First-principles data

At the DFT (PBEsol) level, HCl (hydrogen chloride) in P63mc (remark: without LO-TO splitting) shows a top optical phonon of 2776 cm-1. Measurements on HCl (Cmc21) find a highest zone-centre phonon of 2748 cm⁻¹ (77 K, vibrational spectroscopy).
According to HSE06 hybrid DFT, AgTi in Pmma (biaxially strained by +2.4% in the (010) plane) has a net moment of 0.76 μB/atom.
At the DFT (PBEsol) level, GaIrTiMg in F-43m ([111] axis strained uniaxially by +1%) shows a volume of 14.8 Å³/atom.
At the vdW-DF2 level, GaAl4N2P3 in I-4m2 (remark: doubtful: it includes the strain energy of another functional's geometry) shows an energy of formation of -0.83 eV/atom.
According to HSE12s, Cu3Ni2Ag in P6/mmm has a lowest optical phonon at the zone centre (negative if imaginary) of -78.47 cm⁻¹.
According to r2SCAN meta-GGA, Mg6ZnO7 in R-3m (at 2 GPa) has a change in volume of -1.121 %.
According to DFT (PBEsol), ordered BaZr0.5Ti0.5S3 in Fm-3m has a bulk modulus of 80 GPa.
According to PET-OMAD-S (machine-learned potential), TiPd2Zn in I4/mmm has an energy of formation of -0.63 eV/atom.
At the HSE06 hybrid DFT level, NiSbTe in Pmn21 shows an energy of formation of -0.27 eV/atom.
According to sX-LDA, zinc-blende beryllium sulfide in F-43m (biaxially strained by +2% in the (110) plane) has a lowest optical phonon at the zone centre (negative if imaginary) of 553.7 cm⁻¹.
According to BLYP, MnK2Cl4Br2 in I4/mmm has a largest spin moment on one atom of 2.932 μB.
According to PET-OMat-S+D3(BJ) (machine-learned potential), Al5Ga2As7 in R3m has a shear modulus (Hill average) of 39.55 GPa, a Young's modulus (Hill average) of 100.1 GPa, a Poisson's ratio (Hill average) of 0.266, a Vickers hardness (empirical estimate) of 5.972 GPa, a longitudinal speed of sound in a polycrystal of 5.465 km/s and a transverse speed of sound in a polycrystal of 3.087 km/s.
According to r2SCAN meta-GGA, Al2Sr3As4 in C2/c has a lowest optical phonon at the zone centre (negative if imaginary) of 56.38 cm⁻¹, a mean electronic relative permittivity of 7.981 and a long-wavelength refractive index (mean over directions) of 2.825.
At the HSE03 level, AlPd2Y in P63/mmc ([11-20]–[1-100] shear strain: +3.38%) shows a calculated band gap of 0.00 eV.
According to r2SCAN meta-GGA, V2LuYSe8 in I-4 has a hole mass (harmonic mean over directions) of 1.084 m_e and a highest zone-centre vibration of the computed cell of 347.8 cm⁻¹.
At the HSE06 hybrid DFT level, PtCo2FeB2 in Fmm2 shows a net moment of 1.02 μB/atom.